Simulation summary

BaCu2Sn2 (space group C2/m) by r²SCAN -> net magnetic moment 0.00 μB per atom
tetragonal CuFeO2 (space group P4_1) by r²SCAN -> net magnetic moment 0.00 μB per atom [experiment: CuFeO2 (delafossite, rhombohedral, R-3m): saturation moment per atom 1.25 μB (powder, in a saturating field, 8 K, pulsed-field magnetization)]
monoclinic Y2Co15Cu2 (space group C2/m) by r²SCAN -> net magnetic moment 1.33 μB per atom
cubic HfIr (space group F-43m) by GGA-PBE -> net magnetic moment 0.00 μB per atom
MgZrRu2 (space group Fm-3m) by r²SCAN -> net magnetic moment 0.00 μB per atom
cubic MgAl2Se4 (space group Fd-3m) by r²SCAN -> net magnetic moment 0.00 μB per atom
orthorhombic Sc2SnF8 (space group Immm) by r2SCAN+rVV10 -> net magnetic moment 0.00 μB per atom
tetragonal ordered Ta1.5Nb0.5Se (space group P4mm) by r2SCAN+rVV10 -> net magnetic moment 0.00 μB per atom
monoclinic Mn2V3F12 (space group C2) by r2SCAN+U (remark: the magnetic order is undecided) -> net magnetic moment 0.00 μB per atom
Cr3GeN (space group P-421m) by GGA-PBE -> net magnetic moment 0.11 μB per atom
cubic Th3HgN (space group Pm-3m) by r²SCAN -> net magnetic moment 0.00 μB per atom
rhombohedral ThTi2H6 (space group R3) by r²SCAN -> net magnetic moment 0.00 μB per atom
hexagonal Nd3Ni2CuGa3 (space group P-62m) by GGA-PBE (remark: 4f moments left out) -> net magnetic moment 0.00 μB per atom
HgIBr (space group I41md) by r2SCAN+D4 -> net magnetic moment 0.00 μB per atom
rhombohedral SmYN2 (space group R-3m) by r2SCAN+rVV10 (remark: 4f moments left out) -> net magnetic moment 0.00 μB per atom
rhombohedral NiZr3S6 (space group R-3) by r²SCAN -> net magnetic moment 0.00 μB per atom
triclinic Sr4CrOsTc2O12 (space group P-1) by r²SCAN -> net magnetic moment 0.00 μB per atom
monoclinic Ba2Ag(PO4)2 (space group C2/m) by HSE -> net magnetic moment 0.00 μB per atom
monoclinic NaLaAlF7 (space group P2_1) by r2SCANh -> net magnetic moment 0.00 μB per atom
Lu2SnC MAX phase by r²SCAN -> net magnetic moment 0.00 μB per atom
orthorhombic MnGa2N3 (space group Imm2) by r²SCAN -> net magnetic moment 0.67 μB per atom
orthorhombic Cs2MnSnTe4 (space group Fddd) by GGA-PBE -> net magnetic moment 0.00 μB per atom
monoclinic Li8V9O12(AsO4)7 (space group Pm) by r2SCAN+U (remark: the magnetic order is undecided) -> net magnetic moment 0.12 μB per atom
BaMg2P2 (space group P-3m1) by GGA-PBE -> net magnetic moment 0.00 μB per atom
tetragonal Cs2CdSnPo4 (space group I-42m) by r2SCAN+rVV10 -> net magnetic moment 0.00 μB per atom
tetragonal CaYbAs (space group I4/mmm) by r2SCAN+rVV10 (remark: the magnetic order is undecided) -> net magnetic moment 0.02 μB per atom
tetragonal Nb2V4ZnAl (space group P4/mmm) by r²SCAN -> net magnetic moment 0.00 μB per atom
monoclinic TlAg(NO2)2 (space group C2/m) by r²SCAN -> net magnetic moment 0.00 μB per atom
tetragonal NiAs2O4 (space group P4_2/mbc) by r²SCAN -> net magnetic moment 0.00 μB per atom
MgOsSi (space group P4/nmm) by r²SCAN -> net magnetic moment 0.00 μB per atom
Cr2OCl2 (space group C2/m) by r2SCAN+U -> net magnetic moment 0.00 μB per atom
monoclinic NaFeO2 (space group C2/c) by r2SCAN+U -> net magnetic moment 0.00 μB per atom [experiment: NaFeO2 (R-3m): saturation moment per atom 1.25 μB (in a saturating field, pulsed-field magnetization to 25 T)]